First-principles data

Cu2ZnBr4 [#121] was studied in PBEsol, where its electron band mass equals 0.22 m₀.
Within r²SCANh, beta′-molybdenum(VI) oxide is found to have a theoretical maximum bandgap in the neighbourhood of the Fermi energy of 2.662 eV and a theoretical energy gap between occupied and unoccupied states of 2.662 eV. When MoO3 (orthorhombic layered, Pnma) is measured, the band gap is 3.0 eV.
The (110) surface plane of RuPtP [#216] (15.7 Å thick layer) was studied in HSE06 (remark: doubtful: it includes the strain energy of another functional's geometry), where its surface energy per unit area equals 1.85 J m⁻².
Within mBEEF, CsRbBr2F2 [#63] (remark: doubtful: it includes the strain energy of another functional's geometry) is found to have a ΔE_mix vs. I4/mmm RbBrF and I4/mmm CsBrF of 7.827 meV/atom.
Within OFR2, the (001) surface of CaLaAgSe3 [P21/m] (17.9 Å film) is found to have a VBM depth below vacuum of 4.94 eV.
The (001) surface plane of ZrNbO4 [#12] (12.8 Å thick layer) was studied in HISS (remark: doubtful: a missing or small moment may come from starting with too little spin, or none), where its theoretical band gap E_g equals 0.00 eV.
Within r²SCAN+rVV10, Mn replacing Cu (Mn(Cu)) (site 1 of 2) in YbCu2 [#194] (substituted fraction x = 1/24) (remark: doubtful: the average over energy may be far from the value at the Fermi level itself, and can even change the other way) is found to have a density of states N(E) averaged over approximately E_F ± 0.4 eV of 2.554 states/eV per atom and a near-E_F spin polarization of -7.11 %.
The (11-20) surface plane of Sr2Ca4La [#156] (3.9 Å thick layer) was studied in r²SCAN, where its density of states N(E) averaged over approximately E_F ± 0.2 eV equals 1.683 states/eV per atom.
Co7Pd2Ni5 [#156] was studied in PBEsol, where its compression modulus equals 229 GPa.
NiCo2S4 [Fd-3m] was studied in r²SCAN-L, where its density of states N(E) averaged over approximately E_F ± 0.4 eV equals 0.592 states/eV per atom.
Vanadium replacing U in USiS [#129] (substituted fraction x = 1/8) was studied in PBEsol, where its density of states N(E) averaged over approximately E_F ± 0.4 eV equals 1.473 states/eV per atom, its near-E_F spin polarization equals 47.72 %, its total magnetization of the cell equals 12.25 μ_B and its maximum spin magnetic moment on a single atom equals 1.662 μ_B.
Pd5Se2 [P-1] was studied in r²SCAN, where its density of states N(E) averaged over approximately E_F ± 0.4 eV equals 0.593 states/eV per atom.
Within AM05, S replacing O (S(O)) (site 4 of 9) in YZr4O9 [#1] (with 5.56% sulfur) (remark: doubtful: the average over energy may be far from the value at the Fermi level itself, and can even change the other way) is found to have a density of states N(E) averaged over approximately E_F ± 0.4 eV of 0.239 states/eV per atom.
Within r²SCAN+D3(BJ)-ATM, a neutral Ta vacancy (site 1 of 2) in Ti3Ta2Nb2N7 [Cm] (42-atom cell) is found to have a density of states N(E) averaged over approximately E_F ± 0.4 eV of 0.420 states/eV per atom.
The (11-20) surface plane of BaVRuO6 [#149] (5.1 Å thick layer) was studied in HSE06 (remark: not the ground state), where its VBM depth below vacuum equals 6.84 eV.
MnRh2In [#123] (at a (001) biaxial strain of -1%) was studied in PBEsol, where its density of states N(E) averaged over approximately E_F ± 0.4 eV equals 0.625 states/eV per atom, its near-E_F spin polarization equals 63.92 % and its maximum spin magnetic moment on a single atom equals 3.520 μ_B.
A neutral Ge monovacancy (V(Ge)) in LaMnGe [#129] (simulation box of 24 atoms) was studied in HSEsol (remark: doubtful: the result may owe much to the strain of another method's geometry), where its density of states N(E) averaged over approximately E_F ± 0.4 eV equals 0.452 states/eV per atom and its near-E_F spin polarization equals -50.58 %.
V4Pd3AuNi16 [#215] was studied in PBEsol, where its E_form equals -0.12 eV per atom.
Within r²SCAN+rVV10, the (11-20) surface plane of Co3Cu [#166] (3.7 Å thick layer) (remark: doubtful) is found to have a near-E_F spin polarization of -65.24 %.
The (11-20) surface plane of V2AlN [#166] (7.1 Å thick layer) was studied in r²SCAN, where its E_vac − E_F equals 3.93 eV.
The (001) surface plane of Co4InS8 [#216] (4.8 Å thick layer) was studied in PBEsol+SOC, where its E_vac − E_F equals 5.33 eV.
TaNbAs2Se2 [#15] was studied in vdW-DF-cx, where its E_form equals -0.59 eV per atom.
Sc2CoAl8 [P4/mmm] was studied in HSE06, where its density of states N(E) averaged over approximately E_F ± 0.4 eV equals 0.258 states/eV per atom.
The (100) surface plane of SrAg5In [#119] (3.6 Å thick layer) was studied in HSE06 (remark: doubtful), where its density of states N(E) averaged over approximately E_F ± 0.2 eV equals 0.367 states/eV per atom.
Within r²SCAN, Sr2MnBiO6 [C2/m] is found to have an average nearest-neighbor distance around Sr (CN = 5) of 2.606 Å.
The (110) surface plane of ScAgZn2 [#216] (11.3 Å thick layer) was studied in MS-B86bl (remark: doubtful), where its density of states N(E) averaged over approximately E_F ± 0.2 eV equals 0.520 states/eV per atom.
ZrTa2WC4 [#119] was studied in PBEsol, where its E_form equals -0.54 eV per atom.
RbMoBr6 [#166] was studied in PBEsol, where its magnetic moment per atom equals 0.12 Bohr magnetons per atom.
Within r²SCAN, Ti13Ni2 [#2] is found to have a unit-cell edge length a of 5.367 Å, a b-axis lattice constant of 7.059 Å and a length of lattice vector c of 7.113 Å.
Within MACE-MPA-0 (machine-learned potential), the (010) surface of FeCr2S4 [C2/m] (4.7 Å film) is found to have a surface energy per unit area of 0.55 J m⁻².
Within BEEF-vdW, the (11-20) surface plane of TlAsTe2 [#160] (4.2 Å thick layer) is found to have an electron affinity (EA) of 3.90 eV.
Ga4PBiSb2 [#111] was studied in r²SCAN, where its volume equals 27.2 Å^3/atom.